Simulation summary

crystal, space group, case, method, remark, result, experiment
Zr-Rh compound ZrRh, "Pm-3m, cubic", at 4 gigapascals, DFT-r2SCAN, -, calculated energy gap 0.00 eV, "ZrRh (phase not stated) at ambient pressure: band gap 0 eV (a metal, no gap)"
BeO4Te, "I-4, tetragonal", -, DFT-PBEsol, without LO-TO splitting, highest Γ-point phonon frequency 812 cm⁻¹, -
TaMoC2 (tantalum molybdenum carbide), "P-3m1, trigonal", -, revTPSS, -, average DOS within approximately ±0.2 eV of the Fermi level 0.556 states/eV per atom; ⟨vF⟩ 3.952 10⁵ m/s, -
Mo-Co-Al compound Mo2CoAl, "F-43m, cubic", -, DFT-PBEsol, -, calculated energy gap 0.00 eV, -
RuAs4 (ruthenium arsenide), "P21/c, monoclinic", +2% isotropic strain within the (100) plane, PET-MAD-S 1.6 (machine-learned potential), -, E_strained − E_unstrained 10.31 meV/atom; direction-averaged in-plane stress σip (positive for tension) 4.240 GPa, -
Re3B, Cmcm, -, PET-OMat-S (machine-learned potential), -, atomic volume 12.6 Å³/atom, volume 12.21 Å³/atom (diffraction)
ordered In0.5Ga0.5N, "Cm, monoclinic", -, DFT-PBEsol, -, atomic volume 13.3 Å³/atom, -
rutile GeO2, "P42/mnm, tetragonal", -, revTPSS, -, atomic volume 9.3 Å³/atom, volume 9.23 Å³/atom (diffraction)
Ir-Cu compound IrCu3, "C2/m, monoclinic", -, PET-OMat-S (machine-learned potential), -, Hill-averaged shear modulus GH 56.70 GPa; VRH Young's modulus 154.1 GPa; νH 0.359; isotropic aggregate VP 4.529 km/s; transverse elastic wave velocity in the polycrystal 2.126 km/s; Debye temperature (elastic) 305.6 K, -
ordered GaSe0.5S0.5, -, sheet, DFT-HSE06, doubtful, E_vac − E_CBM 3.53 eV, -
MnZnSe2 (manganese zinc selenide), "P3m1, trigonal", -2.4% isotropic strain within the (11-20) plane, AM05, -, calculated energy gap 0.33 eV, -
rhombohedral Al4C3, R-3m, +1.5% biaxial strain in the (0001) plane, PET-OMAD-S (machine-learned potential), -, atomic volume 11.8 Å³/atom, unstrained Al4C3 (R-3m): volume 11.42 Å³/atom (diffraction)